Calculated properties

## Co2PdSi2 [P4/mbm, tetragonal], (100) biaxial strain, ε = +2.4%
r²SCAN results
atomic volume: 11.9 Å^3/atom

## Ba2SrCu3As3 [R32, rhombohedral]
PET-OMat-S (machine-learned potential) results
atomic volume: 24.8 Å^3/atom

## K2HgSiTe4 [I-42m], -0.75% uniaxial strain along [001]
r²SCAN results
atomic volume: 33.7 Å^3/atom

## Ni5AgIn9 [P31m, trigonal]
HSE results
atomic volume: 18.3 Å^3/atom

## Sr5CaCd4 [P4/mmm, tetragonal], (001) biaxial strain, ε = +2%
r²SCAN results
atomic volume: 37.0 Å^3/atom

## NiCoAl4 [P3m1, trigonal]
MS-B86bl results
atomic volume: 13.6 Å^3/atom

## AgCuSnTe3 [P2_1/m, monoclinic], ε_[100] = +0.8%, uniaxial
r²SCAN results
atomic volume: 26.7 Å^3/atom

## NaScSSe [R3m]
SevenNet-0 (machine-learned potential) results
atomic volume: 21.9 Å^3/atom

## Ta2NiSi3 [Fmmm, orthorhombic]
GGA-PBEsol results
atomic volume: 14.0 Å^3/atom

## WTiSi2C4 [P3m1, trigonal], ordering with P3m1 symmetry, 20% of pairs unlike
r²SCAN results
atomic volume: 11.7 Å^3/atom

## IF5 [Cmc2_1, orthorhombic], under 2 GPa pressure
HSE06+D3 results
atomic volume: 14.9 Å^3/atom
experimental value: IF5 (C2/c) at ambient pressure: volume 15.91 Å³/atom (diffraction)

## Sc2Zn5Hg [Amm2]
r²SCAN results
atomic volume: 17.1 Å^3/atom

## Ru4SiGe [Pmn2_1, orthorhombic]
r²SCAN results
atomic volume: 13.4 Å^3/atom

## Pd4Ni [R-3m, rhombohedral], non-spin-polarized
BEEF-vdW results
atomic volume: 14.9 Å^3/atom

## LaYCu2Ni2 [P-3m1, trigonal]
r²SCAN results
atomic volume: 18.7 Å^3/atom

## Rb2SrCdSb2 [P-4m2]
HSE results
atomic volume: 39.4 Å^3/atom

## CdGeCl4 [C2/m, monoclinic]
rev-vdW-DF2 results
atomic volume: 25.3 Å^3/atom

## B6As5Sb [Cm, monoclinic], (001) biaxial strain, ε = -1%
CHGNet 0.3.0 (machine-learned potential) results
atomic volume: 14.7 Å^3/atom

## BaOsGeO6 [P312, trigonal]
MS-B86bl results
atomic volume: 14.9 Å^3/atom

## Ga3Al2P4Sb [R3m, rhombohedral], (11-20) biaxial strain, ε = -1.5%
GGA-PBEsol results
atomic volume: 21.4 Å^3/atom

## Ge2SSe [Pmn2_1, orthorhombic], (010) biaxial strain, ε = -0.8%
LDA results
remark: doubtful: it relaxed to a cell whose proportions differ from the given one's by over 8%
atomic volume: 19.8 Å^3/atom

## Ga4Al4P5As3 [Pmm2], at 2 GPa
GFN1-xTB (tight binding) results
atomic volume: 21.5 Å^3/atom

## Te2Se [P6_3mc, hexagonal], ε_[0001] = +1.5%, uniaxial
HSE06+D3 results
atomic volume: 30.5 Å^3/atom

## Hf2InN [R-3m, rhombohedral]
GGA-PBEsol results
atomic volume: 16.4 Å^3/atom